Computed values

PBEsol+DMFT predicts that MnFe3Au2C2 [Pm] has a long-time d-shell moment in the paramagnet (maximum over sites) of 2.467 μ_B and a maximum instantaneous local moment of a d shell of 2.920 μ_B.
r2SCAN predicts that InGaAl3N5 [Imm2] has a formation energy per atom of -1.1 eV per atom.
r2SCAN+rVV10 predicts that L12 triiron aluminide has a mean atomic volume of 12 Å3/atom.
r2SCAN gives ordered Cs1.5Rb0.5LiP [Pm, No. 6] (remark: without LO-TO splitting) an ω_max(Γ) of 507 cm⁻¹.
PBEsol gives Ba3In2O6 [I4/mmm] a theoretical E_gap of 1.0 eV. When Ba3In2O6 (I4/mmm) is measured, the band gap is 2.8 eV (tetragonal, powder).
MACE-MPA-0 (machine-learned potential) predicts that barium titanium telluride (Ba3Ti2Te6) [I4/mmm, No. 139] has a Hill shear modulus of 12.09 GPa, a Young's modulus E in the Hill approximation of 32.17 GPa, an elastic modulus C11 of 54.85 GPa, an elastic modulus C12 of 23.38 GPa, an elastic modulus C13 of 18.42 GPa and an elastic modulus C33 of 54.05 GPa.
PET-OMAD-S (machine-learned potential) gives intermetallic ZrIr2In [Fm-3m, No. 225] a lowest zone-centre optic mode frequency (negative when imaginary) of 104.8 cm⁻¹.
r2SCAN gives molybdenum phosphide [P-6m2, No. 187] a cell length a of 3.237 Å, a lattice parameter c of 3.182 Å, a density of 7.301 g cm⁻³, a mean nearest-neighbour (NN) spacing of 2.454 Å and an average nearest-neighbor distance around P (CN = 6) of 2.454 Å. When it is measured, a = 3.222, c = 3.191 Å (hexagonal) and the density is 7.34 g/cm³ (hexagonal, 298 K).
HSE06 predicts that HfZrCSe [R3m, No. 160] (cell parameters taken from HfZrCS) has a D(E) averaged from about 0.2 eV below to about 0.2 eV above EF of 0.070 states/eV per atom.
HSE06 predicts that lanthanum sodium oxide (LaNaO2) [R-3m, No. 166] has a theoretical E_gap of 3.3 eV.
r2SCAN gives Ba6S5Te [C2/m, No. 12] ([001], [010] shear strain component = +2.25%) a mean nearest-neighbour (NN) spacing of 3.177 Å, a minimum first-shell distance around S of 3.129 Å and a maximum first-shell bond length around sulfur of 3.319 Å.
HSE06 gives ordered Sn0.1Si0.3Ge0.6 [Cm, No. 8] ([010], [100] shear strain component = +1.12%) a theoretical E_gap of 0.8 eV.